monoclinic Cd3Zn2S3Te2 [No. 8] was studied in GW (G0W0@HSE06), where its calculated maximum gap around the Fermi energy equals 1.747 eV and its calculated electronic gap between occupied and empty levels equals 1.747 eV.
Within DSH, the point defect Ga_I⁰ (next to 2 Ga, 3 K and 1 Na) in monoclinic K2NaGaI4 [No. 10] (32-site supercell) (remark: doubtful) is found to have a calculated maximum gap around the Fermi energy of 1.665 eV.
Zn substituting for Si (site 1 of 2) in α-Si3N4 [P31c] (1 in 12) was studied in HSE, where its calculated maximum gap around the Fermi energy equals 4.632 eV, its calculated electronic gap between occupied and empty levels equals 0.531 eV, its M_tot per cell equals 2 μB and its highest spin moment of any atom equals 0.463 μB. Experimentally, undoped Si3N4 (P31c) has an optical gap of 5.6 eV (powder, diffuse reflectance edge).
Within HSE, the point defect Cr_V in monoclinic VP2O7 [No. 4] (1 out of 4) (remark: doubtful) is found to have a calculated maximum gap around the Fermi energy of 2.024 eV.
Within HSE, orthorhombic Rb2CoNi2S4 [No. 69] is found to have a calculated maximum gap around the Fermi energy of 2.201 eV, a calculated electronic gap between occupied and empty levels of 2.201 eV and a highest spin moment of any atom of 1.075 μB.
Within LDA, the point defect Te_Sn in LN-type ZnSnO3 (1 out of 8) is found to have a calculated maximum gap around the Fermi energy of 1.174 eV and a calculated electronic gap between occupied and empty levels of 1.174 eV. Experiment gives undoped ZnSnO3 (R3c) a band gap of 3.4 eV.
Within DD-r²SCANH, the point defect Ir_Mo in monoclinic BaMoO4 [No. 15] (1 out of 4) (remark: doubtful) is found to have a calculated maximum gap around the Fermi energy of 3.160 eV. Experimentally, undoped BaMoO4 (scheelite, I41/a) has an optical gap of 4.47 eV (powder, ball-milled 30 min at 850 rpm, crystallite size 27 nm, UV-Vis absorption).
BaCuSeF [P4/nmm] was studied in DD-RSH-CAM, where its calculated maximum gap around the Fermi energy equals 3.437 eV and its calculated electronic gap between occupied and empty levels equals 3.437 eV. Measurements on it find a band gap of 3.0 eV (P4/nmm, 298 K, bulk, undoped).
Within rMS-RPBEl, rhombohedral La4Ti3O12 [No. 148] is found to have a calculated maximum gap around the Fermi energy of 3.405 eV and a calculated electronic gap between occupied and empty levels of 3.405 eV. As measured, it has a band gap of 3.95 eV (powder, diffuse reflectance onset).
ZrGeO4 [I41/a] was studied in DD-r²SCANH, where its calculated maximum gap around the Fermi energy equals 6.674 eV and its calculated electronic gap between occupied and empty levels equals 6.674 eV.
orthorhombic GeSi5 [No. 21] was studied in HSE, where its calculated maximum gap around the Fermi energy equals 1.029 eV and its calculated electronic gap between occupied and empty levels equals 1.029 eV.
Within HSE, the point defect Ni_Fe in tavorite FeSO4F [No. 15] (1 out of 4) (remark: not the ground state; doubtful: the cell isn't fully relaxed) is found to have a calculated maximum gap around the Fermi energy of 1.842 eV, a calculated electronic gap between occupied and empty levels of 1.842 eV, a M_tot per cell of 16 μB and a highest spin moment of any atom of 4.244 μB.
The point defect Al_B⁰ (next to 1 P) in rhombohedral Al3B2P3As2 [No. 160] (70-site supercell) was studied in HSE, where its calculated maximum gap around the Fermi energy equals 1.179 eV and its calculated electronic gap between occupied and empty levels equals 1.179 eV.
triclinic MgCd4S3Se2 [No. 1] was studied in r²SCAN0, where its calculated maximum gap around the Fermi energy equals 3.116 eV and its calculated electronic gap between occupied and empty levels equals 3.116 eV.
rhombohedral Ti2Ru3Sb2 [No. 160] was studied in HSE, where its calculated maximum gap around the Fermi energy equals 1.111 eV and its calculated electronic gap between occupied and empty levels equals 1.111 eV.
The point defect V_Sr⁰ in monoclinic Sr2LaSbO6 [No. 14] (40-site supercell) was studied in HSE, where its calculated maximum gap around the Fermi energy equals 4.800 eV, its calculated electronic gap between occupied and empty levels equals 0.272 eV, its M_tot per cell equals 2 μB and its highest spin moment of any atom equals 0.520 μB.